DFT results

Compound & Space group & Case & Method & Remark & Result & measured \\
\hline
Y-doped wurtzite AlN with Y on 8.33% of cation sites & - & (0001) film, biaxial strain ε = +1%, one quasi-random cation arrangement in an Al$_{44}$Y$_4$N$_{48}$ cell & r2SCAN+rVV10 & not checked against measurements & lattice constant a 3.198 Å; lattice constant c 4.984 Å & - \\
Mg-Zr co-doped wurtzite AlN with 8.33% Mg and 8.33% Zr on the cation sites & - & (0001) film, biaxial strain ε = +3%, one quasi-random cation arrangement in an Al$_{40}$Mg$_4$Zr$_4$N$_{48}$ cell & r2SCAN+rVV10 & not checked against measurements & lattice constant a 3.269 Å; lattice constant c 4.874 Å & - \\
MgCuSn & F$\bar{4}$3m & - & PBEsol & - & lattice constant a 6.1541 Å & a = 6.262 Å (MgAgAs type) \\
Ba$_5$Sn$_3$ & I4/mcm & - & r2SCAN & - & lattice constant a 9.063 Å; lattice constant c 17.194 Å & a = 9.02, c = 16.78 Å (diffraction) \\
B-doped wurtzite AlN with B on 16.7% of cation sites & - & σ = 0, single SQS configuration, Al$_{40}$B$_8$N$_{48}$ & HSE06 & not checked against measurements & lattice constant a 3.017 Å; lattice constant c 4.835 Å & - \\
In-substituted AlN in the layered hexagonal phase, kept flat, with In at 16.7% cation-site occupancy & - & on a wurtzite-phase (0001) template at +3% epitaxial strain, single quasirandom Al$_{40}$In$_8$N$_{48}$ supercell & r2SCAN & not checked against measurements & lattice constant a 3.272 Å; lattice constant c 4.478 Å & - \\
wurtzite GaN with Ca on 8.33% of the cation sites and Hf on 8.33% of the cation sites & - & (0001) film at -2% biaxial strain, one quasi-random Ga40Ca4Hf4N48 cell & LDA & not checked against measurements & lattice constant a 3.171 Å; lattice constant c 5.260 Å & - \\
superlattice of alternating (001) layers of perovskite SrTiO$_3$ and SrZrO$_3$ & - & 1 and 1 cation planes in turn, stress-free, space group Pc, pseudocubic axes a ≤ b & r2SCAN+rVV10 & not checked against measurements & lattice constant a 4.001 Å; lattice constant b 4.001 Å; lattice constant c 4.015 Å; volume per formula unit 64.28 Å³; mean bond angle at the anions that join octahedra 163.2 degrees; largest deviation of a cell angle from 90° 0.1 degrees & - \\
Al-doped anatase TiO$_2$ with 2 Al substituting for Ti and 1 oxygen vacancy per 8 formula units & - & lowest arrangement found, (001) film at 0% biaxial strain, space group P-1, the ideal anatase cell's axes a ≤ b & r2SCAN+rVV10 & not checked against measurements; the anatase cell is partly reconstructed & lattice constant a 3.404 Å; lattice constant b 3.623 Å; lattice constant c 10.292 Å; volume per formula unit 30.90 Å³; largest deviation of a cell angle from 90° 12.5 degrees & - \\
AlN in the NaCl (B1) structure containing 4.17% calcium and 4.17% silicon on the metal sites & - & σ = 0, single SQS configuration, Al$_{44}$Ca$_2$Si$_2$N$_{48}$ & r2SCAN & not checked against measurements & lattice constant a 4.073 Å & - \\
wurtzite AlN with Si on 6.25% of the cation sites and compensating vacancies on 2.08% of the cation sites & - & (0001) film at +2% biaxial strain, one quasi-random Al44Si3N48 cell & LDA & not checked against measurements & lattice constant a 3.142 Å; lattice constant c 4.874 Å & - \\
Ruddlesden-Popper Ba3Zr2O7 & - & (001) film at 0% biaxial strain, space group I4/mmm, the ideal Ruddlesden-Popper cell's axes a ≤ b & r2SCAN+rVV10 & not checked against measurements; functionals give different space groups & lattice constant a 4.191 Å; lattice constant b 4.191 Å; lattice constant c 21.790 Å; volume per formula unit 191.40 Å³; mean bond angle at the anions that join octahedra 178.9 degrees & - \\
TiO$_2$ in the rutile structure with Ti partially replaced by Sc and Ta (1 and 1, respectively, in 16 formula units) & - & lowest arrangement found, stress-free, space group Fmm2, the ideal rutile cell's axes a ≤ b & PBEsol & not checked against measurements & lattice constant a 4.614 Å; lattice constant b 4.614 Å; lattice constant c 2.967 Å; volume per formula unit 31.58 Å³; largest deviation of a cell angle from 90° 0.1 degrees & - \\
polar orthorhombic (Pca21) Hf0.5Zr0.5O2 & - & (001) film at +3% biaxial strain, one quasi-random Hf16Zr16O64 cell & r2SCAN & not checked against measurements & lattice constant a 5.425 Å; lattice constant b 5.202 Å; lattice constant c 5.004 Å & - \\
SrPdTl$_2$ & Cmcm & a < c < b & r2SCAN & - & lattice constant a 4.460 Å; lattice constant b 11.203 Å; lattice constant c 8.282 Å & a = 4.496, b = 11.008, c = 8.148 Å (273 K, diffraction, on the paper's own axes) \\
TiO$_2$:Ge (rutile, 6 Ge_Ti in 8 f.u.) & - & a single stress-free quasirandom cell of Imm2 symmetry, ideal rutile axes ordered so that a ≤ b & r2SCAN+rVV10 & not checked against measurements & lattice constant a 4.448 Å; lattice constant b 4.448 Å; lattice constant c 2.903 Å; volume per formula unit 28.71 Å³ & - \\
Ca-doped wurtzite ZnO with Ca on 8.33% of cation sites & - & (0001) film, biaxial strain ε = -3%, one quasi-random cation arrangement in a Zn$_{44}$Ca$_4$O$_{48}$ cell & PBEsol & not checked against measurements & lattice constant a 3.174 Å; lattice constant c 5.401 Å & - \\
Zn-Hf co-doped wurtzite AlN with 16.7% Zn and 16.7% Hf on the cation sites & - & (0001) film, biaxial strain ε = -1%, one quasi-random cation arrangement in an Al$_{32}$Zn$_8$Hf$_8$N$_{48}$ cell & r2SCAN+rVV10 & not checked against measurements & lattice constant a 3.181 Å; lattice constant c 5.100 Å & - \\
Zn-Zr co-doped wurtzite GaN with 8.33% Zn and 8.33% Zr on the cation sites & - & σ = 0, single SQS configuration, Ga$_{40}$Zn$_4$Zr$_4$N$_{48}$ & LDA & not checked against measurements & lattice constant a 3.197 Å; lattice constant c 5.156 Å & - \\
Y-doped wurtzite GaN with Y on 33.3% of cation sites & - & (0001) film, biaxial strain ε = -3%, one quasi-random cation arrangement in a Ga$_{32}$Y$_{16}$N$_{48}$ cell & r2SCAN+rVV10 & not checked against measurements & lattice constant a 3.296 Å; lattice constant c 5.469 Å & - \\
rutile (001) TiO$_2$/SiO$_2$ SL & - & 2/1 cation-plane stacking, stress-free, P21/c symmetry, parent rutile axes (a ≤ b) & PBEsol & not checked against measurements & lattice constant a 4.455 Å; lattice constant b 4.459 Å; lattice constant c 2.868 Å; volume per formula unit 28.49 Å³; largest deviation of a cell angle from 90° 0.2 degrees & - \\
wurtzite GaN with Lu on 33.3% of the cation sites & - & stress-free, one quasi-random Ga32Lu16N48 cell & r2SCAN & not checked against measurements & lattice constant a 3.365 Å; lattice constant c 5.280 Å & - \\
polar orthorhombic (Pca21) HfO2 with Al on 6.25% of the cation sites and compensating vacancies on 1.56% of the O sites, with the dopants filling adjacent cation planes in turn, normal to the polar phase's c axis & - & stress-free, Hf30Al2O63 cell & r2SCAN & not checked against measurements & lattice constant a 5.241 Å; lattice constant b 5.016 Å; lattice constant c 5.050 Å & - \\
CaMgPb & Pnma & b is the shortest and c the longest lattice vector & r2SCAN & - & lattice constant a 7.934 Å; lattice constant b 4.727 Å; lattice constant c 8.881 Å & - \\